Benchmark for CuFeO(PO4) (Pnma)

Volume: calculated: r²SCAN+U 10.85 Å³/atom; r²SCANh 10.76 Å³/atom; r2SCAN 10.84 Å³/atom | measured: 10.77 Å³/atom (diffraction)